First-principles data

formula, space group, system, functional, remark, result, measured
2H-aluminum nitride, -, "Cl_N, charge state 0, optimized geometry with off-center Cl, 1E20 defects/cc, directional average", PBEsol (partly with r²SCAN force constants) + T-matrix and Boltzmann transport, the same calculation in r2SCAN missed its lab check; the change in the bonds probably reaches beyond the atoms calculated, lattice thermal conductivity at 300 K (with only the defect's mass change) 246 W/(m K); lattice thermal conductivity at 300 K (with only the defect's force-constant change) 88.4 W/(m K), -
4H-silicon carbide, -, "Sb_Si, 4H, hexagonal silicon site, +1 charge state, defect density 1e20 cm⁻³, electron-phonon scattering neglected", PBEsol (partly with r²SCAN force constants) + T-matrix and Boltzmann transport, "the same calculation in r2SCAN missed its lab check on dopants that give free carriers; the defect's scattering is probably a little low; from a small supercell, whose images affect the defect strongly", lattice thermal conductivity at 300 K (perpendicular to c) 164 W/(m K); lattice thermal conductivity at 300 K (along c) 145 W/(m K), -
wurtzite gallium(III) nitride, -, "Sb_Ga, direction-averaged value for charge-neutral defects", HSE06 (partly with r²SCAN force constants) + T-matrix and Boltzmann transport, the same calculation in r2SCAN missed its lab check, lattice thermal conductivity at 300 K (1e17 defects/cm³) 237 W/(m K); lattice thermal conductivity at 300 K (1e18 defects/cm³) 229 W/(m K); lattice thermal conductivity at 300 K (1e19 defects/cm³) 185 W/(m K); lattice thermal conductivity at 300 K (1e20 defects/cm³) 91.8 W/(m K); lattice thermal conductivity at 300 K (1e21 defects/cm³) 32.5 W/(m K), -
diamond (carbon), -, "Al_i, charge state +2, 1 unpaired electron, free-carrier scattering neglected, defect concentration 1 × 10²⁰ cm⁻³", r²SCAN + T-matrix and Boltzmann transport, this method missed its lab check on dopants that give free carriers; leaves out scattering by the defect's spin or reorientation, "lattice thermal conductivity at 300 K (with only the defect's force-constant change, as if it had no mass) 666 W/(m K)", -
wurtzite zinc(II) oxide, "P63mc, #186", "Y_Zn, q = +1, n_def = 1 × 10²⁰ cm⁻³, no scattering by free carriers", HSE06 (partly with r²SCAN force constants) + T-matrix and Boltzmann transport, the same calculation in r2SCAN missed its lab check on dopants that give free carriers; the defect's scattering is probably a little low, lattice thermal conductivity at 300 K (perpendicular to c) 36.9 W/(m K); lattice thermal conductivity at 300 K (along c) 33.6 W/(m K), -
zinc-blende gallium(III) phosphide, "F-43m, #216", "Zn_i, q = +2, n_def = 1 × 10²⁰ cm⁻³, no scattering by free carriers", PBEsol (partly with r²SCAN force constants) + T-matrix and Boltzmann transport, the same calculation in r2SCAN missed its lab check on dopants that give free carriers; the defect's scattering is probably a little low, lattice thermal conductivity at 300 K (free paths limited by boundaries to 20 nm) 5.88 W/(m K); lattice thermal conductivity at 300 K (free paths limited by boundaries to 100 nm) 11.7 W/(m K); lattice thermal conductivity at 300 K (free paths limited by boundaries to 1000 nm) 21.7 W/(m K), -
alpha-aluminum oxide, "R-3c, #167", "Sc_Al, defect charge q = 0, n_def = 1 × 10^20 cm^-3, orientation-averaged", HSE06 (partly with r²SCAN force constants) + T-matrix and Boltzmann transport, the same calculation in r2SCAN missed its lab check, lattice thermal conductivity at 300 K (free paths limited by boundaries to 20 nm) 11.7 W/(m K); lattice thermal conductivity at 300 K (free paths limited by boundaries to 100 nm) 19.0 W/(m K); lattice thermal conductivity at 300 K (free paths limited by boundaries to 1000 nm) 27.9 W/(m K), -
B1 magnesia, -, "Y_Mg, charge state +1, free-carrier scattering neglected", HSE06 (partly with r²SCAN force constants) + T-matrix and Boltzmann transport, the same calculation in r2SCAN missed its lab check on dopants that give free carriers; the defect's scattering is probably a little low, lattice thermal conductivity at 300 K (1e17 defects/cm³) 54.8 W/(m K); lattice thermal conductivity at 300 K (1e18 defects/cm³) 54.6 W/(m K); lattice thermal conductivity at 300 K (1e19 defects/cm³) 52.2 W/(m K); lattice thermal conductivity at 300 K (1e20 defects/cm³) 40.3 W/(m K); lattice thermal conductivity at 300 K (1e21 defects/cm³) 19.9 W/(m K), -
zinc-blende Ge0.5Si0.5, -, "silicon vacancies, ordered structure, +2 charge state, electron-phonon scattering neglected", r²SCAN + T-matrix and Boltzmann transport, "this method missed its lab check on dopants that give free carriers; the change in the bonds probably reaches beyond the atoms calculated; the real, disordered material conducts heat much less well; a lower structure may have been missed; this charge state may not be the stable one; rough, as an atom is too loosely held to be harmonic; sensitive to a small gap between the defect's levels", lattice thermal conductivity at 300 K (1e17 defects/cm³) 124 W/(m K); lattice thermal conductivity at 300 K (1e18 defects/cm³) 108 W/(m K); lattice thermal conductivity at 300 K (1e19 defects/cm³) 64.8 W/(m K); lattice thermal conductivity at 300 K (1e20 defects/cm³) 23.5 W/(m K), -
bixbyite indium(III) oxide, "Ia-3, #206", "P_In, indium site of C2 point symmetry, charge q = +2, scattering from mobile carriers omitted, [defect] = 1 × 10²⁶ m⁻³", r²SCAN + T-matrix and Boltzmann transport, this method missed its lab check on dopants that give free carriers; the defect's scattering is probably a little low, lattice thermal conductivity at 300 K (free paths limited by boundaries to 20 nm) 2.86 W/(m K); lattice thermal conductivity at 300 K (free paths limited by boundaries to 100 nm) 4.11 W/(m K); lattice thermal conductivity at 300 K (free paths limited by boundaries to 1000 nm) 6.39 W/(m K), -
β-gallium(III) oxide, "C2/m, #12", "N_O, O site (CN = 3, shared by two Ga tetrahedra), charge-neutral, spin 2S = 1, 1x10^20 defects per cm³, mean over crystal directions", PBEsol (partly with r²SCAN force constants) + T-matrix and Boltzmann transport, the same calculation in r2SCAN missed its lab check; leaves out scattering by the defect's spin or reorientation, lattice thermal conductivity at 300 K (free paths limited by boundaries to 20 nm) 5.63 W/(m K); lattice thermal conductivity at 300 K (free paths limited by boundaries to 100 nm) 9.17 W/(m K); lattice thermal conductivity at 300 K (free paths limited by boundaries to 1000 nm) 13.8 W/(m K), -
c-boron nitride, -, "P_i, q = +1, n_def = 1 × 10²⁰ cm⁻³, no scattering by free carriers", HSE06 (partly with r²SCAN force constants) + T-matrix and Boltzmann transport, the same calculation in r2SCAN missed its lab check on dopants that give free carriers; the defect's scattering is probably a little low, "lattice thermal conductivity at 300 K (with only the defect's force-constant change, as if it had no mass) 300 W/(m K)", -
zinc-blende boron arsenide, -, "Ni_i, zero net charge", r²SCAN + T-matrix and Boltzmann transport, "this method missed its lab check; rough, as an atom is too loosely held to be harmonic", lattice thermal conductivity at 300 K (1e17 defects/cm³) 1440 W/(m K); lattice thermal conductivity at 300 K (1e18 defects/cm³) 1340 W/(m K); lattice thermal conductivity at 300 K (1e19 defects/cm³) 835 W/(m K); lattice thermal conductivity at 300 K (1e20 defects/cm³) 228 W/(m K); lattice thermal conductivity at 300 K (1e21 defects/cm³) 48.7 W/(m K), -
cubic gallium antimonide, -, "C_Ga, q = +1, n_def = 1 × 10²⁰ cm⁻³, no scattering by free carriers", HSE06 (partly with r²SCAN force constants) + T-matrix and Boltzmann transport, the same calculation in r2SCAN missed its lab check on dopants that give free carriers, lattice thermal conductivity at 300 K (with only the defect's mass change) 35.2 W/(m K), -
zinc-blende gallium(III) arsenide, -, "Pb_Ga, q = +1, n_def = 1 × 10²⁰ cm⁻³, no scattering by free carriers", PBEsol (partly with r²SCAN force constants) + T-matrix and Boltzmann transport, "the same calculation in r2SCAN missed its lab check on dopants that give free carriers; the defect's scattering is probably a little low; from a small supercell, whose images affect the defect strongly", lattice thermal conductivity at 300 K (with only the defect's force-constant change) 31.6 W/(m K), -
rutile GeO2, P42/mnm, -, r²SCAN + Boltzmann transport (3- and 4-phonon and isotope scattering), not checked against measurements, lattice thermal conductivity at 300 K (perpendicular to c) 44.6 W/(m K); lattice thermal conductivity at 300 K (along c) 71.3 W/(m K), "GeO2 (P42/mnm): thermal conductivity 52.9 W/(m K) (film, 1100 nm, along c, 300 K, time-domain thermoreflectance)"